First-principles data

formula	symmetry	case	experiment	functional	volume per atom [A^3/atom]
rutile SnO2	P42/mnm	-	volume 11.97 Å³/atom (diffraction)	GGA-PBE	12.6
tetragonal GeO2	-	biaxial ε_∥ = -2%, (001) plane	unstrained GeO2 (P42/mnm): volume 9.21 Å³/atom (diffraction)	SevenNet-0 (machine-learned potential)	9.5
ordered Hf0.6Zr0.4O2	R-3m, No. 166	-	-	SevenNet-0 (machine-learned potential)	11.1
Al2InP3	P3m1, No. 156	-	-	GGA-PBE	22.9